Calculated properties

Compound & Space group & System & measured & Method & Remark & Result \\
\hline
AgYPbS$_2$Se & Cmcm & - & - & PET-OMAD-S (machine-learned potential) & without LO-TO splitting & highest-frequency Γ mode without LO–TO splitting 267 1/cm \\
AuIn$_3$Sb$_4$ & I$\bar{4}$2m & - & - & WC & - & lowest Γ-point phonon frequency excluding acoustic modes (imaginary reported as negative) 31.54 1/cm \\
SnHfO$_4$ & P2/c & - & - & HSE06+BSE & - & 589 nm refractive index with excitonic contributions included 2.041 \\
YNa$_2$KCl$_6$ & R3 & - & - & GGA-PBEsol & - & heat of formation -2.1 eV per atom \\
Ag$_2$K$_3$CsSb$_2$ & Pm & - & - & PET-OMat-S+D3(BJ) (machine-learned potential) & - & cell volume per atom 35 Å^3/atom \\
CdY$_2$La & Pmm2 & at the lattice parameters of LaY$_2$In & - & HSE & - & N(E) within ~0.2 eV of E$_F$ 0.927 states/eV per atom; mean carrier speed at the Fermi energy 2.570 10⁵ m/s \\
LiCN & R3m & - & LiCN (Pnma): volume = 17.69 Å³/atom (diffraction) & PET-OMat-S (machine-learned potential) & - & cell volume per atom 15 Å^3/atom \\
Ru$_2$SrGe$_2$ & I4/mmm & - & - & LAK & - & N(E) within ~0.2 eV of E$_F$ 0.375 states/eV per atom \\
Sc$_2$Ba$_2$P$_2$C & I4/mmm & at the lattice parameters of Ba$_2$Sc$_2$P$_2$O & - & r²SCAN & - & computed VBM–CBM gap 0.0 eV \\
MoTa$_2$Ti & Fm$\bar{3}$m & - & - & r²SCAN & - & resistivity ρ at 300 K 24 μΩ-cm \\
orthorhombic SnSe & Pnma & uniaxially strained by -0.8% along [100] & unstrained SnSe (Pnma): band gap = 0.88 eV (polycrystal, 95% dense, UV-Vis-NIR reflectance) & evGW@r2SCAN & - & computed VBM–CBM gap 1.0 eV \\
AlGaNa$_2$O$_4$ & I$\bar{4}$ & - & - & DFT-LDA & - & heat of formation -2.5 eV per atom \\